Computed values

Compound	Space group	Case	Functional	Remark	Result	measured
S4Sn2WZr	No. 187	(0001)-plane biaxial strain: +2.25%, cell clamped out of plane	rev-vdW-DF2	-	density of states within about 0.2 eV of the Fermi level 0.360 states/eV per atom; energy relative to the unstrained cell 11.76 meV/atom; mean in-plane stress, positive in tension 3.770 GPa	-
SiGe5P8	Pm	-	GGA-PBEsol	doubtful: it includes the strain energy of another functional's geometry	energy of formation 0.24 eV/atom	-
FePd3Zr2	No. 166	-	EAM (force field)	-	bulk modulus 202 GPa	-
Cd4SSeTe2	No. 6	-	rev-vdW-DF2	-	density of states within about 0.2 eV of the Fermi level 0.253 states/eV per atom	-
antifluorite Li2O	-	pressure: 4 GPa	GGA-PBEsol	-	calculated band gap 4.85 eV	Li2O (Fm-3m) at ambient pressure: band gap = 8.0 eV (single crystal)
Ag3K5	No. 156	-	GGA-PBE	-	lattice constant a 4.728 Å; density 2.059 g/cm³; mean distance to the nearest neighbour 3.408 Å	-
CuFI2V	No. 10	-	HSEsol	-	largest spin moment on one atom 2.677 μB	-
Li4MnCo3O8	R-3m	-2% biaxial strain in the (0001) plane	GGA-PBE	doubtful	density of states within about 0.4 eV of the Fermi level 0.270 states/eV per atom	-
Al2Ga2Sr	No. 44	-	GGA-PBE	-	lattice constant a 4.438 Å; lattice constant b 4.496 Å; lattice constant c 11.00 Å; density 4.251 g/cm³; mean distance to the nearest neighbour 2.768 Å	-
Cd2SSe	No. 115	-	PBEsol+D3(BJ)	-	shear modulus (Hill average) 15.49 GPa; Young's modulus (Hill average) 42.90 GPa; elastic constant C11 89.09 GPa; elastic constant C12 41.30 GPa; elastic constant C13 56.52 GPa	-
Cl2Mg	No. 58	-	GGA-PBEsol	-	shear modulus (Hill average) 22.47 GPa; Young's modulus (Hill average) 56.13 GPa; Poisson's ratio (Hill average) 0.249; longitudinal speed of sound in a polycrystal 5.210 km/s; transverse speed of sound in a polycrystal 3.011 km/s	-
Br2Hg	No. 137	-2% equibiaxial strain in (001)	HSE06@PBE	-	calculated band gap 2.44 eV	unstrained Br2Hg (Cmc21): band gap = 3.3 eV
NiCuAl5	Cm	-	SevenNet-l3i5 (machine-learned potential)	-	lowest optical phonon at the zone centre (negative if imaginary) 105.9 cm⁻¹	-
GaInN3Sc	No. 12	-	GGA-PBEsol	doubtful: it includes the strain energy of another functional's geometry	energy relative to the Imm2 order -7.376 meV/atom	-
3C-CSi	-	+1.5% equibiaxial strain in (001)	GGA-PBEsol	-	volume 10.6 Å³/atom	unstrained CSi (F-43m): volume = 10.35 Å³/atom (diffraction)
Al2O6PbZr	No. 44	(010)-plane biaxial strain: -4.5%, cell clamped out of plane	GGA-PBEsol	-	mean distance to the nearest neighbour 1.914 Å; shortest distance from Pb to its first shell of neighbours 2.266 Å; longest distance from Pb to its first shell of neighbours 2.452 Å	-
zircon-type GdO4V	-	(110)-plane biaxial strain: +2%, cell clamped out of plane	LAK	-	net moment 1.17 μB/atom	-
antifluorite Li2Te	Fm-3m	-3% uniaxial strain along [001]	GW (G0W0@PBE)	-	calculated band gap 3.58 eV	-
Ba2YCu5S6	C2/m	-0.75% biaxial strain in the (100) plane	GGA-PBE	-	calculated band gap 0.87 eV	-
Ge3Si	No. 164	ε_[0001] = +1.6%, uniaxial	HSE06 hybrid DFT	-	calculated band gap 0.72 eV	-
zinc-blende CdS	No. 216	strained +4.5% in shear between [001] and [110]	SevenNet-0 (machine-learned potential)	-	energy relative to the unstrained cell 3.141 meV/atom; shear stress 0.919 GPa	-
Br2ClTl3	No. 187	+1.2% equibiaxial strain in (0001)	GGA-PBE	-	strain normal to the (0001) plane -1.051 %	-
InLaO4Sr	No. 107	-	SevenNet-0 (machine-learned potential)	-	volume 15.7 Å³/atom	-
AsCr2P	No. 31	-	MACE-MPA-0 (machine-learned potential)	-	bulk modulus 129 GPa	-
BiCsNb2O7	No. 123	-	r2SCAN meta-GGA	-	hole mass (harmonic mean over directions) 1.071 m_e	-
Mg3MnTe4	No. 115	+0.75% equibiaxial strain in (001)	GGA-PBE	-	lattice constant a 4.595 Å; lattice constant c 12.77 Å; density 3.929 g/cm³; mean distance to the nearest neighbour 2.787 Å; shortest distance from Mg to its first shell of neighbours 2.816 Å; longest distance from Mg to its first shell of neighbours 2.823 Å	-
TaMoCN	R3m	-	AM05	-	density of states within about 0.2 eV of the Fermi level 0.347 states/eV per atom; mean Fermi velocity 5.819 10⁵ m/s	-
C4Ti2VZr	No. 47	-2.4% equibiaxial strain in (001)	GGA-PBE	-	lattice constant a 3.024 Å; lattice constant b 4.305 Å; lattice constant c 6.299 Å; density 5.791 g/cm³; mean distance to the nearest neighbour 2.127 Å; shortest distance from Ti to its first shell of neighbours 2.143 Å	-
B2NP	No. 166	-	PET-OMAD-S (machine-learned potential)	-	volume 7.6 Å³/atom	-
O5SnW	No. 6	+1% equibiaxial strain in (001)	GGA-PBE	doubtful: the gap is so narrow that the bands may be inverted	mean electron mass 0.47 m_e	-
NbSeTe	-	freestanding sheet	GGA-PBEsol	-	mean distance to the nearest neighbour 2.650 Å; height between the outermost atoms 3.492 Å; lattice constant a 3.529 Å; mean distance from the Nb site to its 6 nearest neighbours 2.686 Å	-
rock-salt InN	-	fixed HfN cell	DFT-LDA	-	calculated band gap 1.05 eV	unstrained InN (phase not stated): band gap = 0.7 eV (typical value)